With PBEsol, we obtain for a Co<sub>Nb</sub><sup>0</sup> center in CoCr<sub>3</sub>Nb<sub>2</sub> (R-3m, No. 166) (24-atom supercell) an average outward displacement of the defect's nearest neighbors of -0.043 angstrom and a maximum host-atom displacement Δr<sub>max</sub> of 0.111 angstrom.
Calculations on an Al<sub>Si</sub> center (site 2 of 3) in Ca<sub>2</sub>Ir<sub>3</sub>PtSi<sub>4</sub> (C222, No. 21) (on 1 of 12 sublattice sites) with r2SCAN yield a substitution energy of -0.11 eV.
With r2SCAN, we obtain for Pd<sub>2</sub>SiYb (Pnma, No. 62) an a of 7.375 angstrom, a unit-cell edge length b of 6.906 angstrom, a c-axis length of 5.454 angstrom, a volumetric mass density of 9.899 g cm⁻³, an average nearest-neighbor distance ⟨d<sub>NN</sub>⟩ of 2.591 angstrom and a minimum nearest-neighbour distance of 2.478 angstrom. When Pd2SiYb (Pnma) is measured, a = 7.178, b = 6.934, c = 5.441 Å (298 K, X-ray diffraction, on the paper's own axes).
With r2SCAN, we obtain for an As<sub>Se</sub> center (site 2 of 3) in ordered ZnS<sub>0.4</sub>Se<sub>0.6</sub> (Cm, No. 8) (on 1 of 9 sublattice sites) a substitution energy of 2.16 eV.
Calculations on Cd substituting for Mn in Sr3MnN3 (Cmcm) (1 in 4) with CAM-B3LYP yield a cell spin magnetic moment of 3 μB and a highest spin magnetic moment among all atomic sites of 1.768 μB.
Calculations on a N<sub>O</sub> center (site 2 of 2) in AlO<sub>6</sub>Sc<sub>2</sub>V (R3, No. 146) (doped with 16.7% nitrogen) with r2SCAN-L yield a cell spin magnetic moment of 1 μB and a highest spin magnetic moment among all atomic sites of 0.975 μB.
With LDA, we obtain for the (1 1 0) surface plane of Mn<sub>5</sub>Nb<sub>4</sub>Zr (P4/mmm, No. 123) (slab thickness = 4.3 Å) an E<sub>vac</sub> − E<sub>F</sub> of 3.97 eV.
With HSE06, we obtain for a V<sub>F</sub><sup>0</sup> center (next to 1 Mg and 1 Mn) in F<sub>2</sub>MgMn<sub>2</sub>O<sub>8</sub>P<sub>2</sub> (P1, No. 1) (30-atom supercell) an average outward displacement of the defect's nearest neighbors of 0.311 angstrom and a maximum host-atom displacement Δr<sub>max</sub> of 0.912 angstrom.
With vdW-DF-cx, we obtain for CoSiZr (Pnma, No. 62) (remark: doubtful: it includes the strain energy of another functional's geometry) an E<sub>form</sub> of -0.92 eV/atom.
Calculations on a 2D sheet of Hf<sub>3</sub>S<sub>4</sub>Se<sub>2</sub> (P31m, No. 157) (4L) with rev-vdW-DF2 (remark: doubtful) yield an electron affinity of 5.49 eV.
With r2SCAN, we obtain for a v<sub>S</sub><sup>0</sup> center (next to 2 Mo and 1 V) in a sheet of MoS<sub>4</sub>V (36-atom supercell) a height difference Δz between the highest and lowest atoms of 3.121 angstrom, an average outward displacement of the defect's nearest neighbors of 0.167 angstrom and a maximum host-atom displacement Δr<sub>max</sub> of 0.449 angstrom.
Calculations on a neutral N vacancy (next to 4 Hf and 2 Sc) in ScHf3N4 (Pm-3m) (32-atom cell, from the pure elements) with PET-OMat-S (machine-learned potential) yield a ΔE<sub>f</sub> of 3.84 eV.
With r2SCAN, we obtain for ordered Na<sub>0.75</sub>Li<sub>0.25</sub>HSe (P2, No. 3) a polycrystalline transverse sound velocity of 1.200 km s⁻¹ and a θ<sub>D</sub> from elastic constants of 141.6 K.
Calculations on the (11-20) surface plane of Co<sub>2</sub>Mo<sub>3</sub>RuSi<sub>3</sub> (P3m1, No. 156) (slab thickness = 7.9 Å) with PBEsol yield an electronic DOS in a window of about ±0.2 eV centered on the Fermi energy of 0.625 states/eV per atom.
Calculations on Ga<sub>3</sub>PtZr<sub>4</sub> (P4/mmm, No. 123) with r2SCAN yield an a of 3.041 angstrom, a c-axis length of 16.00 angstrom, a volumetric mass density of 8.633 g cm⁻³, an average nearest-neighbor distance ⟨d<sub>NN</sub>⟩ of 2.929 angstrom and an average distance between Ga and its 12 nearest neighbours of 2.979 angstrom.
Calculations on the (110) surface of Ti5Pd3 (P4/mmm) (10.2 Å film) with r2SCAN yield an average nearest-neighbor distance ⟨d<sub>NN</sub>⟩ of 2.676 angstrom, a z<sub>max</sub> − z<sub>min</sub> of the slab's atomic positions of 8.322 angstrom and a minimum nearest-neighbour distance of 2.634 angstrom.